Simulation summary

intermetallic Cu5Sn (#12)
functional: PBEsol
density of states within about 0.4 eV of the Fermi level: 0.289 states/eV per atom

CuGaSTe (#24)
functional: PBEsol
volume: 22 Å³ per atom

magnesium lanthanum cobalt phosphide MgLaCo2P2 (#164)
functional: BEEF-vdW
density of states within about 0.2 eV of the Fermi level: 0.681 states/eV per atom

MoSi2-type Cr2Al, (110) biaxial strain, ε = -0.8%
functional: MACE-MPA-0 (machine-learned potential)
remark: without LO-TO splitting
top optical phonon: 354 cm⁻¹

ordered NaBa0.5Sr0.5Sb (#115)
functional: HSE06
volume: 39 Å³ per atom

L12 MnPt3 (Pm-3m), -1.6% biaxial strain in the (110) plane
functional: r2SCAN+rVV10
net moment: 1.1 μB per atom
experiment: unstrained MnPt3 (Cu3Au type, Pm-3m): saturation moment per atom 1.03 μB (77 K)

MgBePN3 (Cm)
functional: PET-OMAD-S (machine-learned potential)
transverse speed of sound in a polycrystal: 5.472 km/s
elastic Debye temperature: 856.4 K

zirconium niobium silicide Zr2NbSi2 (#127)
functional: r²SCAN
resistivity at 300 K: 14 μΩ cm

ordered Sc0.5Al0.5N (#59)
functional: DD-RSH-CAM
theoretical smallest direct gap: 2.303 eV

intermetallic Co5Pd (#164)
functional: MEAM (force field)
volume: 12 Å³ per atom

γ-Nb4N3 (I4/mmm)
functional: r²SCAN
remark: doubtful
resistivity from phonons at 300 K (in the basal plane): 33.78 μΩ cm
resistivity from phonons at 300 K (along c): 42.05 μΩ cm
electron-phonon coupling constant λ: 0.899
electrons' mean free path at 300 K: 3.347 nm
experiment: NbN0.75 (alloy): resistivity 109 μΩ cm (300 K)

Li2YRhO4 (P2/m)
functional: optB88-vdW
remark: doubtful
mean electron mass: 1.41 electron masses

barium titanium nitride BaTiN2 (#122)
functional: HSE06
theoretical smallest direct gap: 2.791 eV

cassiterite (SnO2), under uniaxial strain of -0.8% in the [110] direction
functional: r²SCAN
remark: without LO-TO splitting
top optical phonon: 772 cm⁻¹
experiment: unstrained SnO2 (P42/mnm): highest zone-centre phonon 781 cm⁻¹ (Raman)

VCuPd2 (I-4m2)
functional: PBEsol
density of states within about 0.2 eV of the Fermi level: 0.787 states/eV per atom
mean Fermi velocity: 2.827 10⁵ m/s
spin polarisation near the Fermi level: 50.39 %
shear modulus (Hill average): 75.49 GPa
Young's modulus (Hill average): 201.0 GPa
elastic constant C11: 257.6 GPa

Cd3PI3 (Pm)
functional: B1WC
theoretical smallest direct gap: 2.293 eV

NbCu2 (Immm)
functional: PBEsol
remark: without LO-TO splitting
top optical phonon: 232 cm⁻¹

Pd2In3 (P-3m1), -1% uniaxial strain along [11-20]
functional: PBEsol
volume: 20 Å³ per atom

nickel manganese germanide Ni4MnGe3 (#229)
functional: r2SCAN+SOC
remark: not the ground state
net moment: 0.6 μB per atom

intermetallic Ta3WCo2 (#42), (001) biaxial strain, ε = +0.75%
functional: r²SCAN
longest distance from W to its first shell of neighbours: 3.246 Å
strain normal to the (001) plane: -0.779 %

TiVNb6 (P4/mmm)
functional: PBEsol
volume: 17 Å³ per atom

Zn6S4SeTe (#156)
functional: PET-OMat-S (machine-learned potential)
volume: 22 Å³ per atom

intermetallic VCrNi8 (#83)
functional: SevenNet-0 (machine-learned potential)
remark: without LO-TO splitting
top optical phonon: 281 cm⁻¹

cadmium aluminum oxide Cd2Al2O5 (#46)
functional: r2SCAN+D3(BJ)
mean electron mass: 0.29 electron masses